Boltzmann equation in the hybrid HSE06 gives Ag$_2$AlBS$_4$ [I-4] a coherence fraction κ$_C$/κ$_L$ at room temperature (HSE06, BTE) of 12.57 %, a maximum-to-minimum directional phonon thermal conductivity ratio at room temperature from HSE06 of 1.1, a HSE06 lattice thermal conductivity along the least conductive direction at room temperature of 1.34 W m⁻¹ K⁻¹, a HSE06 average phonon linewidth-to-frequency ratio at room temperature of 3.7 % and a direction-averaged lattice thermal conductivity κ$_{lat}$ at room temperature from the HSE06 phonon BTE of 1.43 W m⁻¹ K⁻¹. Boltzmann equation in r2SCAN predicts that BaCu2GeS4 [P3121] has an off-diagonal share of the lattice thermal conductivity at room temperature from r2SCAN Boltzmann transport of 10.60 %, a lattice thermal conductivity anisotropy ratio κ$_{max}$/κ$_{min}$ at room temperature (BTE, r2SCAN) of 1.07, a 300 K lattice thermal conductivity (LTC) in the lowest-κ direction from r2SCAN Boltzmann transport calculations of 1.73 W m⁻¹ K⁻¹, a mean relative phonon linewidth at room temperature (BTE, r2SCAN) of 4.59 % and a lattice thermal conductivity (κ$_{xx}$ + κ$_{yy}$ + κ$_{zz}$)/3 at room temperature (r2SCAN, BTE) of 1.82 W m⁻¹ K⁻¹. r2SCAN gives Zr$_4$CN [I4$_1$md] a computed VBM–CBM gap of 0.0 eV. r2SCAN+rVV10, with independent particles gives NbS2 [P-6m2] an extinction coefficient k of the film at 365 nm of 1.40 and a Re(ñ) of the film at 365 nm of 2.96. HSE06 predicts that CaGeO3 perovskite [Pnma] has a computed direct band gap of 3.96 eV. r2SCAN gives In$_2$Ti$_2$O$_7$ [C2/m] a κ$_L$ along the highest-κ direction at room temperature (r2SCAN, BTE) of 6.52 W m⁻¹ K⁻¹. HSE06 predicts that β-tricalcium dinitride has a largest principal value of the lattice thermal conductivity tensor at room temperature (HSE06, phonon BTE) of 8.49 W m⁻¹ K⁻¹ and a HSE06 lattice thermal conductivity for 50 nm grains normalized to the bulk value at room temperature of 59.2 %. r2SCAN predicts that CaHg(CO$_3$)$_2$ [R-3] has a magnetic moment per atom of 0.0 μB per atom. r2SCAN+U gives the (103) surface of Cu2CdO4 [I41/amd] a surface energy γ of 0.9 J/m². r2SCAN gives the (011) facet of strontium diazide (Sr(N$_3$)$_2$) [Fddd] a valence band maximum below the vacuum level of 6.5 eV. r2SCAN0 predicts that SrAl4O7 [C2/c] has a computed direct band gap of 6.72 eV, a computed E$_{gap}$ with SO coupling of 6.72 eV, a crystal density of 3.30 g/cm3 and a decomposition energy ΔE$_d$ (compound minus competing phases) of 15 meV atom⁻¹. In experiments on SrAl4O7 (C2/c), the optical gap is 5.11 eV (powder, doped with 15% Dy3+, combustion synthesis, UV absorption). In experiments on SrAl4O7 (β, orthorhombic, Cmme), the density is 4.84 g/cm³ (single crystal, X-ray density, phase prepared at high pressure). Boltzmann equation in r2SCAN, with Cd's mass set to 65.4 gives MgCd$_2$S$_3$ [Cmc2$_1$] (temperature: 300, mass of: Cd, mass: 65.4) a share of κ$_{lat}$ due to interband phonon tunnelling at room temperature (r2SCAN, Boltzmann equation, mass substitution on one element) of 1.44 %, a four-phonon scattering fraction for heat-carrying modes at room temperature from the Boltzmann transport equation with r2SCAN and an altered atomic mass for one element of 15.1 %, a mean free path Λ$_{50}$ at which the normalized cumulative κ$_{lat}$ reaches 0.5 (r²SCAN BTE, one element's mass modified, T = 300 K) of 190.9 nm, a lattice thermal conductivity along the a axis at room temperature from the Boltzmann transport equation in r2SCAN with the atomic mass of one element changed of 7.67 W m⁻¹ K⁻¹, a b-axis lattice thermal conductivity at room temperature (BTE, r2SCAN) with the atomic mass of one element changed of 8.30 W m⁻¹ K⁻¹ and a c-axis lattice thermal conductivity at room temperature from the Boltzmann transport equation in r2SCAN with the atomic mass of one element altered of 8.99 W m⁻¹ K⁻¹. HSE06 predicts that chalcopyrite magnesium germanium diphosphide (temperature: 300) has a lattice thermal conductivity along the c axis at room temperature (BTE, HSE06) of 26.34 W m⁻¹ K⁻¹. r2SCAN gives Rh$_3$Te$_8$ [R-3] a second-highest principal plasma energy divided by the highest of 1, a fraction of incident solar radiation absorbed by a flat surface of 50 %, a daylight transmittance at a film thickness of 200 nm of 0.00 %, a plasmonic quality factor −ε$_1$/ε$_2$ at 555 nm of 0.00, a R at 555 nm of 49 % and a polarization-dependent reflectance difference (555 nm) of 8 points. r2SCAN gives the (11-21) facet of DyZn$_5$ [P6/mmm] a surface energy γ of 1.3 J/m². HSE06 gives Y$_2$HfO$_5$ [Pnma] a largest principal value of the lattice thermal conductivity tensor at room temperature (HSE06) of 7.99 W m⁻¹ K⁻¹. r2SCAN+rVV10 predicts that MgZn$_2$Te$_3$ [Cc] has an average volume per atom of 30 Å^3/atom. r2SCAN gives HfZn$_4$ [Imma] a computed VBM–CBM gap of 0.0 eV. the Bethe-Salpeter equation (on r2SCAN's bands) predicts that LiNbO3-type ZnSnO3 [R3c] has a lowest singlet exciton binding energy from the Bethe–Salpeter equation of 0.180 eV and a splitting between the lowest singlet and the first non-dark singlet of 180 meV. r2SCAN gives BaBi$_2$O$_6$ [P-31m] a computed direct band gap of 2.00 eV. In the lab, BaBi2O6 (P-31m) shows an optical gap of 1.93 eV (diffuse reflectance). r2SCAN+rVV10 predicts that beta-Sr$_2$GeN$_2$ has an average volume per atom of 19 Å^3/atom. Experiment gives Sr2GeN2 (P42/mbc) a volume of 18.74 Å³/atom (diffraction). r2SCAN predicts that MgZnS$_2$ [P-4m2] has a crystal density of 3.03 g/cm3, a decomposition energy ΔE$_d$ (compound minus competing phases) of 29 meV atom⁻¹ and an atomisation energy per atom of 3.56 eV atom⁻¹. Boltzmann equation in r2SCAN+rVV10 gives Cd$_3$ZnSe$_4$ [P-43m] an off-diagonal share of the lattice thermal conductivity at room temperature from r2SCAN Boltzmann transport of 2.62 %, a lattice thermal conductivity anisotropy ratio κ$_{max}$/κ$_{min}$ at room temperature (BTE, r2SCAN) of 1.00, a 300 K lattice thermal conductivity (LTC) in the lowest-κ direction from r2SCAN Boltzmann transport calculations of 4.99 W m⁻¹ K⁻¹, a mean relative phonon linewidth at room temperature (BTE, r2SCAN) of 2.53 % and a lattice thermal conductivity (κ$_{xx}$ + κ$_{yy}$ + κ$_{zz}$)/3 at room temperature (r2SCAN, BTE) of 4.99 W m⁻¹ K⁻¹. the Bethe-Salpeter equation (on r2SCAN's bands, from G0W0's gap) predicts that corundum-type Mg$_4$Ta$_2$O$_9$ [P-3c1] has a computed optical gap (first bright exciton, based on the G₀W₀ band gap) of 5.86 eV.